InCd₂PN₄ (space group No. 31); r2SCAN+D4 (remark: without LO-TO splitting); highest optical phonon frequency at Γ 913 cm-1
Ga₃AlNbZr (space group No. 160); PBEsol; average volume per atom 16 Å³ per atom
CaO; LDA; average volume per atom 13 Å³ per atom [measured: volume 13.92 Å³/atom (300 K, diffraction)]
BaP₂B₂O₇ (space group No. 166); HSE06; theoretical minimum direct energy gap 5.695 eV